Computed values

Y₃Zn₂Si (P4/mmm), with the lattice vectors of Y₃Zn₂Ga by r2SCAN+SOC -> DOS within ~0.2 eV of EF 0.546 states/eV per atom
Zn₂Sn₂AsSb₃ (C2) by DFT (PBEsol) -> volume per atom 29.4 Å³ per atom
TlZnF3 (Pm-3m) by HSE06 hybrid DFT -> theoretical energy gap 5.08 eV
PdAuIn (Imma) by BLYP -> ΔHf -0.29 eV/atom
LuSc₃S₄F₄ (I4mm) by HISS+SOC -> theoretical energy gap 2.16 eV
IrNiCuAl₃ (P4mm) by PET-OMat-S (machine-learned potential) -> single-crystal elastic constant C44 106.5 GPa, polycrystalline Poisson's ratio ν (Hill average) 0.294, speed of sound (longitudinal, polycrystalline) 5.581 km s⁻¹, transverse elastic wave velocity in the polycrystal 3.014 km s⁻¹, elastic Debye temperature θD 425.8 K
PtAu₂Cu (Cmmm) by MS2 -> ΔHf -0.02 eV/atom
Fe₂Ga₂S₅ (P3̄m1), [112̄0] axis strained uniaxially by +2.4% by optB86b-vdW (remark: not the ground state) -> DOS within ~0.2 eV of EF 0.866 states/eV per atom, spin polarisation near the Fermi level -64.95 %, largest on-site spin moment 3.247 μB
CdAgCu (I4mm) by DFT (PBEsol) -> volume per atom 15.8 Å³ per atom
HfRhPtZn (I4̄m2) by HSE06 hybrid DFT (remark: without LO-TO splitting) -> highest-frequency Γ mode without LO–TO splitting 190 cm^-1
Ra₂YMoO₆ (Fm3̄m), +1.5% equibiaxial strain in (001) by HSE06 hybrid DFT -> volume per atom 15.3 Å³ per atom
WNb₂Rh₃ (P4/mmm) by DFT (PBEsol) -> incompressibility 266 GPa
Cd3SbBr3 (Pm) by DFT (PBEsol) -> volume per atom 36.8 Å³ per atom
Zn₂SiO₄ (I4̄2m), [001] axis strained uniaxially by -0.5% by DFT (PBEsol) -> volume per atom 12.3 Å³ per atom [measured: unstrained Zn2SiO4 (R-3): volume = 12.46 Å³/atom (diffraction)]
Mg₂Cd₃ZnS₆ (C222) by DFT (PBEsol) -> transverse elastic wave velocity in the polycrystal 2.251 km s⁻¹, elastic Debye temperature θD 265.3 K
alpha-As₂Te₃ (C2/m) by rVV10 -> volume per atom 30.4 Å³ per atom [measured: volume = 28.45 Å³/atom (diffraction)]
SrAu₂O₄ (I4₁/a), with the lattice vectors of BaAu₂O₄ by HSE06 hybrid DFT -> theoretical lowest direct band-gap energy E_dir 3.069 eV
CsHS (P2₁/m), -0.5% equibiaxial strain in (010) by DFT (PBEsol) -> static dielectric constant ε0 11.2
LaSc₅N₆ (P3̄m1) by BEEF-vdW -> volume per atom 12.6 Å³ per atom
LiHfIrSn (F4̄3m) by HLE17 (remark: doubtful) -> hole effective mass (harmonic mean over directions) 0.798 m₀
Ta₂W₂Ti (I4mm) by r2SCAN meta-GGA -> theoretical energy gap 0.00 eV
BaIn₂Ga₂ (I4/mmm), under 6 GPa by DFT-LDA -> volume per atom 22.1 Å³ per atom
Be₄Mg₃Se₂Te₅ (R3m) by DFT (PBEsol) (remark: without LO-TO splitting) -> highest-frequency Γ mode without LO–TO splitting 530 cm^-1
NbTiSSe₃ (P3m1) by r2SCAN+D3(BJ) -> ΔHf -1.14 eV/atom